Formula  Symmetry  Case  Theory  Remark  Result  experiment
ThCr2Si2-type BaRu2As2  I4/mmm  -2.25% biaxial strain in the (001) plane  DFT (PBEsol)  -  near-Fermi-level density of states (DOS, window half-width ≈ 0.2 eV) 0.438 states/eV per atom  -
TiCoSi  P-62m  +1% biaxial strain in the (0001) plane  DFT (PBEsol)  doubtful  mean in-plane stress (negative in compression) 2.695 GPa  -
strontium aluminum niobate  #123  under biaxial strain of -1.6% in the (001) plane  optB88-vdW  -  E_strained − E_unstrained 7.689 meV atom⁻¹; mean in-plane stress (negative in compression) -6.476 GPa  -
CdZn6O7  R3m  -  MACE-MPA-0 (machine-learned potential)  without LO-TO splitting  highest phonon wavenumber at q = 0 (without LO–TO splitting) 554 cm⁻¹  -
Ni3Co  #194  -  DFT-LDA  -  total magnetic moment per atom 0.91 μ_B/atom  Ni3Co (alloy, Fm-3m): saturation moment per atom 0.9625 μB (magnetic induction)
Al2GaInO6  #146  under an applied pressure of 4 GPa  DFT (PBE)  -  lattice parameter a 5.052 Å; c 13.46 Å; calculated density 5.601 g/cc; average distance from each atom to its closest neighbor 1.927 Å; smallest first-neighbour distance of gallium 1.929 Å; distance from Ga to its farthest first-shell neighbor 2.109 Å  -
CaZnW2O8  P2  -  DFT (PBE)  -  formation energy per atom -2.32 eV atom⁻¹  -
VCdO3  #99  -  DFT (PBEsol)  -  cell volume per atom 11.9 Å³ per atom  VCdO3 (Pnma): volume 13.39 Å³/atom (diffraction)
Y6AlGaN8  C2/m  -  DFT (PBE)  -  directionally averaged hole effective mass (harmonic mean) 0.457 m_0  -
lead(II) oxide  -  atomically thin sheet, in-plane ε_xx = ε_yy = +1%  DFT (PBE)  -  average distance from each atom to its closest neighbor 2.361 Å; geometric thickness (center to center of the outermost atoms) 2.364 Å; smallest first-neighbour distance of oxygen 2.361 Å; distance from O to its farthest first-shell neighbor 2.361 Å  -
Al2InYN4  #47  -  AM05  doubtful: it includes the strain energy of another functional's geometry  formation energy per atom -0.82 eV atom⁻¹  -
NiCoFeRe  #47  -  DFT (PBE)  not the ground state  calculated density 12.93 g/cc; average distance from each atom to its closest neighbor 2.499 Å; lattice parameter a 3.487 Å; unit-cell parameter b 3.582 Å; c 3.698 Å; mean bond length between the Re site and its 12 nearest neighbours 2.538 Å  -
Ge2SSe  #166  -  GW (G0W0@PBE)  doubtful: the gap is so narrow that the bands may be crossed or inverted  theoretical electronic band gap 0.02 eV  Ge2SSe (alloy, Pnma): band gap 1.28 eV (optical absorption)
Ge4S2SeTe  #6  under biaxial strain of +3% in the (001) plane  rev-vdW-DF2  -  lattice parameter a 4.594 Å; unit-cell parameter b 3.990 Å; c 10.72 Å; calculated density 4.744 g/cc; average distance from each atom to its closest neighbor 2.516 Å; smallest first-neighbour distance of sulfur 2.417 Å  -
β-tridymite silica  -  -1% uniaxial deformation along [1-100]  DFT-LDA  -  cell volume per atom 16.8 Å³ per atom  unstrained SiO2 (P63/mmc): volume 15.23 Å³/atom (diffraction)
purple plague (AuAl2)  #225  -1% uniaxial deformation along [111]  r2SCAN meta-GGA  -  lattice parameter a 6.001 Å; calculated density 7.712 g/cc; average distance from each atom to its closest neighbor 2.590 Å; smallest first-neighbour distance of aluminum 2.590 Å; distance from Al to its farthest first-shell neighbor 2.602 Å; average transverse strain 0.281 %  unstrained AuAl2 (fcc, Fm-3m): density 7.71 g/cm³ (X-ray density from lattice constant); unstrained AuAl2 (fluorite, Fm-3m): a = 6 Å (298 K)
NbZr2N3  #71  -  vdW-DF-cx  -  theoretical electronic band gap 0.00 eV  -
platinum  #225  -  revPBE  -  c44 55.52 GPa; polycrystalline Poisson's ratio ν (Hill average) 0.403; polycrystalline longitudinal sound velocity 3.842 km/s; transverse acoustic velocity v_T in polycrystalline form 1.547 km/s; Debye temperature from elastic constants 207.9 K  C44 76.5 GPa (single crystal, 300 K), Poisson's ratio 0.39 (298 K), longitudinal speed of sound 4.08 km/s (polycrystal), transverse speed of sound 1730 m/s, or 1.73 km/s (293 K), Debye temperature 226 K (from elastic constants, from elastic moduli)
MoW3O12  #75  -  HSE06 hybrid DFT  -  theoretical electronic band gap 1.84 eV  -
Zn3SSe2  #164  -  PET-MAD-S 1.6 (machine-learned potential)  -  cell volume per atom 17.9 Å³ per atom  -
BeGeAs2  #122  -  r2SCAN meta-GGA  -  cell volume per atom 19.8 Å³ per atom  -
ScZnInO4  R3m  +3% shear strain between [0001] and [11-20]  PBE+U  -  theoretical electronic band gap 2.22 eV  -
Sn2CO6  C222  -  MACE-MPA-0+D3(BJ) (machine-learned potential)  doubtful: it relaxed to a cell whose proportions differ from the given one's by over 8%  lowest optical phonon frequency at Γ (imaginary shown as negative) -142.5 cm⁻¹  -
rock-salt sodium bromide  -  -  DFT (PBE)  -  static k value 7.4  static permittivity 6.4 (table mostly at 300 K)
thortveitite-type indium disilicate  -  +2.4% uniaxial deformation along [100]  DFT (PBEsol)  -  E_strained − E_unstrained 3.917 meV atom⁻¹; uniaxial stress (tension positive) 4.436 GPa  -
Li2BiNbO6  R3  -  revTPSS  doubtful  directionally averaged hole effective mass (harmonic mean) 2.135 m_0  -
enargite-type copper selenophosphate  -  -  DFT (PBEsol)  -  cell volume per atom 20.0 Å³ per atom  volume 20.45 Å³/atom (diffraction)
GeSc2SeTe3  #44  +0.75% uniaxial deformation along [001]  TPSS  -  theoretical smallest valence-to-conduction band gap at the same k-point 0.313 eV  -
Ge2C3  R3m  at 4 GPa  rVV10  -  cell volume per atom 11.2 Å³ per atom  -
TiCr3Al2C2  P3m1  -  DFT (PBE)  doubtful: it includes the strain energy of another functional's geometry  formation energy per atom -0.34 eV atom⁻¹  -
HgCu2SiTe4  #40  -  PET-OMat-S+D3(BJ) (machine-learned potential)  -  G_VRH 19.12 GPa; modulus of elasticity (Hill average) 51.33 GPa; maximum zone-centre phonon frequency ω_max of the modelled cell 342.2 cm⁻¹; total energy with respect to the I-42m-ordered phase 31.63 meV atom⁻¹; polycrystalline Poisson's ratio ν (Hill average) 0.343; polycrystalline longitudinal sound velocity 3.495 km/s  -
ReVS4  -  atomically thin sheet  r2SCAN meta-GGA  -  m_e* 0.53 m_0  -